DFT results

Formula & Space group & experiment & Functional & Volume [Å³/atom] \\
\hline
rhombohedral lithium palladium carbide Li2PdC6 & #166 & - & HSE06 & 15.5 \\
rhombohedral intermetallic NaCa3Bi3 & #161 & - & PBEsol & 30.9 \\
rhombohedral magnesium hafnium sulfide MgHfS3 & #148 & - & r2SCAN & 20.8 \\
monoclinic Ti2PoO6 & #15 & - & r2SCANh & 11.4 \\
tetragonal vanadium oxide VO2 & #129 & VO2 (P21/c): volume 9.79 Å³/atom (diffraction) & r2SCAN+U & 10.6 \\
YAG (Al5Y3O12) & #230 & volume 10.83 Å³/atom (diffraction) & r2SCAN & 10.8 \\
tetragonal strontium niobium vanadium oxide Sr2NbVO6 & #87 & - & r2SCAN+U & 12.4 \\
monoclinic nickel oxide Ni2O3 & #12 & - & HSE06 & 10.1 \\
SiSF8 & P1 & - & r2SCAN+rVV10 & 13.3 \\
orthorhombic ordered Ga0.25Al0.75As & #31 & - & r2SCAN+rVV10 & 22.7 \\
cubic BAs & F-43m & volume 13.63 Å³/atom (diffraction) & r2SCAN & 13.7 \\
cubic cesium barium antimonide CsBaSb & #215 & - & r2SCAN & 50.6 \\
Ti2O2Te & C2 & - & r2SCAN+U & 14.8 \\
CdInSbTe & R3m & - & r2SCAN+rVV10 & 34.7 \\
orthorhombic strontium lanthanum yttrium selenide SrLaYSe4 & #24 & - & HSE06 & 26.1 \\
rhombohedral Ti2Te2S & #166 & - & r2SCAN+rVV10 & 22.1 \\
Cu3SiTe3 & P-31m & - & r2SCAN & 23.5 \\
cubic vanadium ruthenium phosphide VRuP & #216 & - & r2SCAN & 14.7 \\
orthorhombic rubidium palladium telluride Rb2PdTe & #63 & - & HSE06 & 35.6 \\
cubic In4Li12Na4GeTe12 & #197 & - & HSE06 & 25.9 \\
Cd2Ga4SiP4S4 & P-4 & - & r2SCAN & 21.5 \\
InSn2TeSe2 & Imm2 & - & r2SCAN & 28.8 \\
tetragonal actinium palladium germanide AcPdGe3 & #107 & - & PBEsol & 20.6 \\
tetragonal strontium titanium nitride SrTiN2 & #129 & - & HSE06 & 14.4 \\
CoNiBe2 & Pmc21 & - & r2SCAN & 9.0 \\
tetragonal ordered ZnSn0.5Ge0.5N2 & #121 & - & r2SCAN+rVV10 & 12.3 \\
tetragonal iridium aluminum germanide Ir3AlGe3 & #92 & - & r2SCAN & 16.1 \\
tetragonal intermetallic Mg4IrPd & #97 & - & revTPSS & 18.6 \\
Cu3Pt2O5 & P42/m & - & r2SCAN+U & 11.6 \\
rhombohedral hafnium ruthenium antimonide Hf2Ru3Sb2 & #160 & - & optB86b-vdW & 18.1 \\
PbZrO3 & R3m & PbZrO3 (Pbam): volume 14.27 Å³/atom (100 K, diffraction) & HSE06 & 14.7 \\
ScWOF5 & I4/m & - & r2SCAN+U & 15.7 \\